{"compound": "MoNb2HfC4", "space_group": "No. 12", "method": "PBEsol", "electronic DOS in a window of about ±0.2 eV centered on the Fermi energy [states/eV per atom]": 0.416}
{"compound": "TiCaBr6", "space_group": "No. 148", "method": "SevenNet-l3i5 (machine-learned potential)", "cell volume per atom [A^3/atom]": 31.6}
{"compound": "Sc2W2BC2", "space_group": "P1", "system": "+0.8% biaxial strain in the (001) plane", "method": "SevenNet-l3i5 (machine-learned potential)", "cell volume per atom [A^3/atom]": 13.6}
{"compound": "Cm3CdO4", "space_group": "No. 166", "method": "PBEsol", "net magnetic moment μ [μ_B/atom]": 0.00}
{"compound": "MgBa2S2Br2", "space_group": "No. 139", "system": "+1.2% equibiaxial strain in (001)", "method": "MS-PBEl", "E_strained − E_unstrained [meV atom⁻¹]": 1.951, "mean biaxial stress (tension positive) [GPa]": 0.904}
{"compound": "EuPt4Ag", "space_group": "F-43m", "method": "PBEsol", "remark": "not the ground state", "ΔHf [eV per atom]": -0.57}
{"compound": "PtFeHf2Sb2", "space_group": "No. 122", "system": "-2.4% equibiaxial strain in (001)", "method": "r²SCAN+rVV10", "cell volume per atom [A^3/atom]": 19.1}
{"compound": "PuGe2", "space_group": "P6/mmm", "method": "HISS", "remark": "not the ground state", "electronic DOS in a window of about ±0.2 eV centered on the Fermi energy [states/eV per atom]": 0.448, "spin polarisation in the vicinity of the Fermi level [%]": -3.36, "largest atomic spin magnetic moment [Bohr magnetons]": 4.901}
{"compound": "PtTiS4", "space_group": "No. 10", "method": "vdW-DF-C09", "remark": "doubtful: it includes the strain energy of another functional's geometry", "ΔHf [eV per atom]": -1.02}
{"compound": "trirutile Ta2MgO6", "system": "-1.5% uniaxial deformation along [110]", "experimental value": "unstrained Ta2MgO6 (tri-rutile, P42/mnm): a = 4.719, c = 9.2 Å (powder, diffraction)", "method": "HSE06", "unit-cell parameter a [Å]": 4.686, "cell parameter along the c axis [Å]": 9.231, "calculated density [g/cm³]": 7.902, "mean nearest-neighbour (NN) spacing [Å]": 1.984, "shortest Ta–X distance (X in the first shell) [Å]": 1.965, "maximum distance from Ta to its first-shell neighbors [Å]": 1.990}
{"compound": "wurtzite MgSe", "system": "uniaxial [1-100] strain of -2.25%, laterally clamped", "experimental value": "unstrained MgSe (zinc blende, F-43m): band gap 4.05 eV (300 K)", "method": "LDA", "calculated bandgap energy [eV]": 2.52}
{"compound": "Ni8Fe2Nb", "space_group": "No. 12", "method": "r²SCAN", "remark": "doubtful", "ΔHf [eV per atom]": -0.11}
{"compound": "PdAu3Ga6", "space_group": "P3m1", "method": "SCAN", "electronic DOS in a window of about ±0.2 eV centered on the Fermi energy [states/eV per atom]": 0.291}
{"compound": "CrAs2", "space_group": "Pnn2", "method": "HSE06", "calculated bandgap energy [eV]": 0.00}
{"compound": "CuScOSe", "space_group": "No. 166", "method": "LDA+U", "calculated bandgap energy [eV]": 0.70}
{"compound": "Pt4Te", "space_group": "No. 114", "method": "PET-OMat-S (machine-learned potential)", "ΔHf [eV per atom]": 0.05}
{"compound": "AgSrBaP", "space_group": "No. 216", "method": "PBEsol", "softest optical mode frequency at q = 0 (negative if unstable) [cm-1]": 83.00, "photon energy at which the absorption coefficient reaches 10 μm⁻¹ [eV]": 0.621, "reflectance at 589 nm [%]": 35.56, "index of refraction n for 589 nm light": 3.604, "extinction coefficient k at 589 nm": 1.083, "index of refraction n for 193 nm light": 0.966}
{"compound": "TiO2(B)", "system": "+6.75% shear deformation between [001] and [010]", "method": "PBEsol", "E_strained − E_unstrained [meV atom⁻¹]": 9.878, "shear stress [GPa]": 3.969}
{"compound": "CaIn2S4", "space_group": "R3m", "method": "r²SCAN+D3(BJ)", "ΔHf [eV per atom]": -1.11}
{"compound": "In4NAsBi2", "space_group": "No. 156", "method": "PET-OMat-S (machine-learned potential)", "cell volume per atom [A^3/atom]": 30.7}
{"compound": "Cd4Mg3ZnS2Te6", "space_group": "Cm", "system": "+1.5% shear strain between [010] and [100]", "method": "HSE06", "calculated bandgap energy [eV]": 1.78}
{"compound": "K2SI3Br3", "space_group": "No. 42", "system": "+0.8% equibiaxial strain in (001)", "method": "r²SCAN+D3(BJ)", "remark": "doubtful", "hole effective mass (harmonic mean over directions) [m0]": 0.832}
{"compound": "Pb4ZnSeTe4", "space_group": "R3m", "method": "LDA", "remark": "doubtful: it includes the strain energy of another functional's geometry", "ΔHf [eV per atom]": -0.34}
{"compound": "Ta2Ni2AlIn", "space_group": "P-4m2", "method": "SevenNet-l3i5 (machine-learned potential)", "bulk modulus B0 [GPa]": 132}